Calculated properties

1. Ba3Ni7C2 in R-3m: DFT-r2SCAN volume 15.4 Å³ per atom
2. Fe5Ga in C2/m, monoclinic: DFT-r2SCAN volume 12.0 Å³ per atom
3. ordered Sr0.75Ca0.25ClF in P4mm, tetragonal: DFT-r2SCAN volume 19.1 Å³ per atom
4. Al2VTe4 in P-3m1, trigonal: r2SCAN+rVV10 volume 29.9 Å³ per atom
5. CaCrF6 in R-3, rhombohedral: DFT-HSE06 volume 16.4 Å³ per atom [experimental value: volume = 14.54 Å³/atom (diffraction)]
6. RbO2 (rubidium superoxide) in Immm, orthorhombic: DFT-r2SCAN volume 19.6 Å³ per atom [experimental value: RbO2 (I4/mmm): volume = 21.23 Å³/atom (diffraction)]
7. LuPdGa in P-62m, hexagonal: DFT-r2SCAN volume 18.4 Å³ per atom
8. Sc3SiN2 in P63/mmc, hexagonal: DFT-r2SCAN volume 13.8 Å³ per atom
9. wurtzite lithium iodide: r2SCAN+rVV10 volume 32.1 Å³ per atom [experimental value: LiI (Fm-3m): volume = 27.00 Å³/atom (diffraction)]
10. Li2SrSiS4 in I-42m, tetragonal: DFT-r2SCAN volume 20.5 Å³ per atom
11. Sr4V4O11 in C2/c, monoclinic: DFT-HSE06 volume 12.3 Å³ per atom
12. Bi2O2(SO3) in P1, triclinic: r2SCAN+rVV10 volume 14.1 Å³ per atom